Computed values

## Ag9InSn2 [P-6m2, #187], -1.5% biaxial strain in the (0001) plane
r²SCAN results
electronic DOS in a window of about ±0.4 eV centered on the Fermi energy: 0.302 states/eV per atom
mean in-plane stress σ_∥ (positive = tensile): -2.580 GPa

## MoSn2S4Se2 [C2/m, #12], +1% biaxial strain in the (001) plane
rev-vdW-DF2 results
mean atomic volume: 23 Å³ per atom

## BaTaP2 [R-3m, #166]
GGA-PBEsol results
mean atomic volume: 22 Å³ per atom

## Cu5Ge [R32], +1.5% uniaxial strain along [11-20], other dimensions held
GGA-PBEsol results
computed E_g: 0.0 eV

## Cd5HgS3Te3 [Cm, #8], +1.6% biaxial strain in the (001) plane, other dimensions held
GGA-PBEsol results
computed E_g: 0.2 eV

## Pt3NiZn [Cmcm, #63], no spin
optPBE-vdW results
electronic DOS in a window of about ±0.2 eV centered on the Fermi energy: 1.149 states/eV per atom

## VPt7 [Fm-3m, #225]
r²SCAN results
E_f: -0.2 eV/atom

## Nb2Sn3SSe9 [P3m1, #156], +4.5% biaxial strain in the (0001) plane
SG4 results
electronic DOS in a window of about ±0.4 eV centered on the Fermi energy: 0.385 states/eV per atom

## InSbSe2 [C2/c, #15]
r²SCAN results
electronic DOS in a window of about ±0.2 eV centered on the Fermi energy: 0.204 states/eV per atom

## FeAlGe [I4mm, #107]
HSE results
lowest zone-center optical phonon frequency (negative if imaginary): 188.3 cm⁻¹

## Sr4Ru2CoNiSi4 [P1, #1]
GGA-PBEsol results
E_f: -0.6 eV/atom

## HfTiS4 [C2/m, #12]
rev-vdW-DF2 results
mean atomic volume: 20 Å³ per atom

## In6Al2Sb3As5 [R3m, #160], at 1 GPa
r²SCAN results
computed E_g: 0.0 eV

## CuAlTe2 (copper aluminum ditelluride) [Pm, #6]
TASK results
directionally averaged hole effective mass (harmonic mean): 0.389 m₀

## Sn4SiCGe4 [P1, #1], -0.5% biaxial strain in the (001) plane
r²SCAN results
lattice parameter a: 5.756 Å
b-axis length: 6.954 Å
c: 7.078 Å
density: 5.632 g/cc
average nearest-neighbor distance: 2.301 Å
shortest Ge–neighbor distance in the first coordination shell: 2.409 Å

## HgGeO3 [R-3c, #167]
r2SCAN+D3(BJ) results
remark: doubtful: it includes the strain energy of another functional's geometry
E_f: -1.2 eV/atom

## MnRhGa [Pnma, #62]
GGA-PBEsol results
remark: not the ground state
longitudinal sound speed in the polycrystalline material: 4.966 km/s
transverse sound velocity v_t of the polycrystalline aggregate: 2.582 km/s
Debye characteristic temperature from elastic data: 363.3 K

## tetragonal lanthanum vanadate [I4_1/amd, #141]
GGA-PBEsol results
mean atomic volume: 15 Å³ per atom
measured: LaVO4 (P21/c): volume = 13.90 Å³/atom (293 K, diffraction)

## ScSi2 (scandium disilicide) [P6/mmm, #191]
RPA@r2SCAN results
E_f: -0.3 eV/atom

## Hf5In2Sn [I4/mmm, #139]
MS2 results
computed E_g: 0.0 eV

## IrCu15 [P-6m2, #187]
GGA-PBEsol results
elastic tensor component C33: 301.8 GPa
elastic tensor component C44: 50.38 GPa
Poisson's ratio (Voigt–Reuss–Hill average): 0.359
longitudinal sound speed in the polycrystalline material: 4.951 km/s
transverse sound velocity v_t of the polycrystalline aggregate: 2.324 km/s
Debye characteristic temperature from elastic data: 344.4 K

## NbWRuCu5 [Pmm2, #25]
WC results
remark: doubtful: the average over energy may be far from the value at the Fermi level itself, and can even change the other way
electronic DOS in a window of about ±0.2 eV centered on the Fermi energy: 1.044 states/eV per atom

## PtNiPb2O6 [R3, #146]
GGA-PBEsol results
total magnetic moment per atom: 0.1 μB/atom

## Cs2InBiBr6 [Fm-3m]
GGA-PBEsol results
mean atomic volume: 40 Å³ per atom

## Ga2In2P3As [Cmm2, #35], Cmm2 order
GFN1-xTB (tight binding) results
mean atomic volume: 24 Å³ per atom

## MnNi4 [I4/m, #87]
DFT-LDA results
electronic DOS in a window of about ±0.2 eV centered on the Fermi energy: 1.689 states/eV per atom
spin polarization near E_F: 25.06 %
maximum local spin moment: 1.411 Bohr magnetons
measured: Ni0.8Mn0.2 (alloy): ordered moment = 0.98 μB (for Mn, 96 K, in 20 kOe field, neutron diffuse scattering)

## W2ZrS5Te [P3m1]
HSE06+D3(BJ) results
remark: doubtful: it includes the strain energy of another functional's geometry
E_f: -1.0 eV/atom

## MnCo5Sb [P4/mmm, #123]
GGA-PBEsol results
electronic DOS in a window of about ±0.2 eV centered on the Fermi energy: 1.230 states/eV per atom
spin polarization near E_F: 28.27 %
maximum local spin moment: 1.410 Bohr magnetons
magnetocrystalline anisotropy energy E_MCA (positive favors an easy axis): -0.003 meV per atom
magneto-crystalline anisotropy energy (MAE) per volume (positive values favour an easy axis): -0.037 MJ/m³
orbital magnetic moment of the most magnetic element: 0.017 Bohr magnetons

## LaY2RhPd2Al3 [Amm2], +3% uniaxial strain along [001]
GGA-PBEsol results
electronic DOS in a window of about ±0.2 eV centered on the Fermi energy: 0.669 states/eV per atom

## Zr4Se2TeS5 [Cm]
r2SCAN+rVV10 results
mean atomic volume: 25 Å³ per atom

## V2Cu [P-3m1, #164]
r2SCAN-L results
remark: doubtful: it includes the strain energy of another functional's geometry
E_f: 0.2 eV/atom

## NbNi2Al [P4/mmm]
rSCAN results
remark: doubtful
Fermi velocity averaged over the Fermi surface: 4.523 10⁵ m/s